First-principles data

Ge2ZrHfO6 (space group P4/mmm, tetragonal) was studied in r²SCAN (remark: doubtful: it includes the strain energy of another functional's geometry), where its energy of formation equals -2.26 eV/atom.
Within GGA-PBEsol, RuMoSi4 (space group P4/mmm) is found to have a volume of 14.8 Å³/atom.
O3-sodium ferrite was studied in GGA-PBEsol (remark: not the ground state; doubtful), where its density of states at the Fermi level equals 0.325 states/eV per atom and its largest spin moment on one atom equals 3.799 μB. In experiments on NaFeO2 (β, Pna21), the ordered moment is 4.2 μB (for Fe, 290 K).
Within LAK, GeSb2Te4 (GST124) (space group I-4m2, tetragonal) (remark: doubtful: it includes the strain energy of another functional's geometry) is found to have an energy of formation of 0.11 eV/atom. In the lab, GeSb2Te4 (phase not stated) shows a formation enthalpy of -92 kJ/mol.
Within GFN1-xTB (tight binding), Ti7NbC4 (space group R3m, rhombohedral) ((10-10) biaxial strain, ε = +1.2%) is found to have an energy relative to the unstrained cell of 4.025 meV/atom and a mean in-plane stress, positive in tension of 3.860 GPa.
Within PET-OMat-S (machine-learned potential), Ga3Al3N4P2 (space group Cm) is found to have an energy of formation of -0.65 eV/atom.
Within GGA-PBE, Al4P3Sb (space group R3m) (-1% uniaxial strain along [0001]) is found to have an energy relative to the unstrained cell of 0.965 meV/atom and a uniaxial stress, positive in tension of -1.309 GPa.
Within DFT-LDA, Cu2PbO2 (space group C2/c) (-0.75% biaxial strain in the (010) plane) is found to have a calculated band gap of 0.41 eV. Experiment gives unstrained Cu2PbO2 (C2/c) a band gap of 1.7 eV (powder, optical measurement).
Within DFT-LDA, SrAlGe (space group P-6m2, hexagonal) is found to have an energy of formation of -0.54 eV/atom.
Within DFT-LDA, a sheet of Sb2S3 (antimony sulfide) (uniaxial strain εxx = +2.4%, x ∥ shortest lattice vector) is found to have an energy relative to the unstrained cell of 3.478 meV/atom and a uniaxial stress, positive in tension of 1.807 N/m.
Within SevenNet-0 (machine-learned potential), PdNi (space group R-3m, rhombohedral) ((0001) biaxial strain, ε = +0.75%) is found to have a volume of 13.6 Å³/atom.
V2Co3Cu3 (space group C2/m, monoclinic) ([001] axis strained by -4.5%, remaining dimensions unchanged) was studied in DFT-LDA, where its density of states within about 0.2 eV of the Fermi level equals 0.605 states/eV per atom.
Within PET-OMat-S (machine-learned potential), YScGaN3 (space group Imm2, orthorhombic) is found to have a lowest optical phonon at the zone centre (negative if imaginary) of -171.3 cm⁻¹.
Ti3VO6 (space group R3) was studied in r²SCAN, where its net moment equals 0.10 μB/atom.
CoAu2In3 (space group P3m1, trigonal) was studied in PW91 (remark: doubtful), where its density of states within about 0.2 eV of the Fermi level equals 0.617 states/eV per atom.
Within SevenNet-l3i5 (machine-learned potential), HfSiC2 (space group P63mc, hexagonal) is found to have an elastic constant C44 of 33.49 GPa.
Within PET-MAD-S 1.6+D3(BJ) (machine-learned potential), Ba3ZrHf2O9 (space group P4/mmm) (+3% uniaxial strain along [001], other dimensions held) is found to have an energy relative to the unstrained cell of 12.19 meV/atom and a uniaxial stress, positive in tension of 8.451 GPa.
Within DFT-LDA, Nb2Si3C3Sn2 (space group R3m, rhombohedral) is found to have a density of 6.018 g/cm³, a mean distance to the nearest neighbour of 2.127 Å, a lattice constant a of 3.124 Å, a lattice constant c of 53.25 Å and a mean distance from the Nb site to its first shell of neighbours of 2.920 Å.
Within TPSS, CdO (space group Fm-3m) is found to have a density of states within about 0.2 eV of the Fermi level of 0.201 states/eV per atom and a mean Fermi velocity of 2.285 10⁵ m/s.
TaNb2P3 (space group Immm, orthorhombic) was studied in GGA-PBE, where its density equals 7.790 g/cm³, its mean distance to the nearest neighbour equals 2.499 Å, its lattice constant a equals 3.588 Å, its lattice constant b equals 5.056 Å, its lattice constant c equals 10.80 Å and its mean distance from the P site to its 6 nearest neighbours equals 2.539 Å.
Within MACE-MPA-0 (machine-learned potential), Pt6GeSi2 (space group P31m, trigonal) (remark: without LO-TO splitting) is found to have a top optical phonon of 381 cm-1.
CdSnBr4 (space group C2/m) was studied in rev-vdW-DF2, where its mean distance from the Br site to its 3 nearest neighbours equals 2.908 Å.
Within GGA-PBE, LiTaO3 (lithium tantalate) (space group C2/c, monoclinic) ((100) biaxial strain, ε = -2%) is found to have a longest distance from Li to its first shell of neighbours of 2.177 Å and a strain normal to the (100) plane of 1.361 %.
Sc3Y2N5 (space group R-3m, rhombohedral) was studied in PET-OMat-S (machine-learned potential), where its energy of formation equals -1.85 eV/atom.
Sn3MoSe4Te4 (space group P3m1, trigonal) was studied in rev-vdW-DF2, where its density of states within about 0.4 eV of the Fermi level equals 0.497 states/eV per atom.
CoAgSi2 (space group Pmn21, orthorhombic) (under 1.5 GPa) was studied in vdW-DF-C09, where its volume equals 13.9 Å³/atom.
Within GGA-PBE, NiMn2S4 (space group Fd-3m, cubic) is found to have a density of states within about 0.4 eV of the Fermi level of 0.528 states/eV per atom, a spin polarisation near the Fermi level of -13.28 % and a largest spin moment on one atom of 2.620 μB.
BaZrO3 (BZO) (space group I4/mcm, tetragonal) was studied in PET-OMat-S+D3(BJ) (machine-learned potential), where its volume equals 14.9 Å³/atom. Experiment gives BaZrO3 (Pm-3m) a volume of 14.73 Å³/atom (diffraction).
Within GFN1-xTB (tight binding), HfTi6N7 (space group C2/m, monoclinic) (uniaxial strain ε = -0.8% along [001]) is found to have an energy relative to the unstrained cell of 0.427 meV/atom and a uniaxial stress, positive in tension of -2.176 GPa.
CeMg (space group Pm-3m, cubic) (uniaxial strain ε = +2.4% along [001]) was studied in PET-OMat-S (machine-learned potential) (remark: without LO-TO splitting), where its top optical phonon equals 216 cm-1.
Within r²SCAN, TiAl (titanium aluminide) (space group P4/nmm, tetragonal) is found to have a lowest optical phonon at the zone centre (negative if imaginary) of 113.7 cm⁻¹.
ScCu2 (space group I4/mmm, tetragonal) ((001) biaxial strain, ε = +1.6%) was studied in GGA-PBE, where its density of states within about 0.2 eV of the Fermi level equals 0.393 states/eV per atom, its mean Fermi velocity equals 5.039 10⁵ m/s, its energy relative to the unstrained cell equals 3.232 meV/atom and its mean in-plane stress, positive in tension equals 2.254 GPa.